Calculated properties

HSE06 gives CuMgGaTe3 (C222_1, no. 20) a calculated minimum direct band gap of 1.71 eV.
r²SCANh predicts that Ag3Cu3P2S8 (P1) has a calculated minimum direct band gap of 2.37 eV, a calculated fundamental gap including spin–orbit effects of 2.24 eV, a mass per unit volume of 4.49 g/cm³ and an energy above the convex hull of competing phases of 6 meV/atom. In the lab, Ag1.5Cu1.5PS4 (alloy, Pmn21) shows a band gap of 2.37 eV (diffuse reflectance).
HSE06 predicts that CsNdMnS3 (Cmcm, no. 63) (remark: 4f levels left out) has a calculated minimum direct band gap of 3.01 eV.
HSE06 predicts that Cu2MgGeSeS3 (Cm, no. 8) has a calculated minimum direct band gap of 1.80 eV.
HSE06 gives SrFeIrO6 (P312) a calculated minimum direct band gap of 1.36 eV.
HSE06+D3 predicts that Dy2GeI2 (R-3m, no. 166) (remark: 4f levels left out) has a calculated minimum direct band gap of 0.82 eV and a calculated fundamental gap including spin–orbit effects of 0.26 eV.
HSE06 predicts that LuMoO4 (P-1, no. 2) has a calculated minimum direct band gap of 2.36 eV, a calculated fundamental gap including spin–orbit effects of 2.24 eV, a mass per unit volume of 7.08 g/cm³ and an energy above the convex hull of competing phases of 71 meV/atom.
HSE06 predicts that PbNb2O6 (C2/c) has a calculated minimum direct band gap of 4.10 eV, a calculated fundamental gap including spin–orbit effects of 4.03 eV, a mass per unit volume of 6.84 g/cm³ and an energy above the convex hull of competing phases of -5 meV/atom. Measurements on PbNb2O6 (phase not stated) find a density of 6.6 g/cm³ (298 K).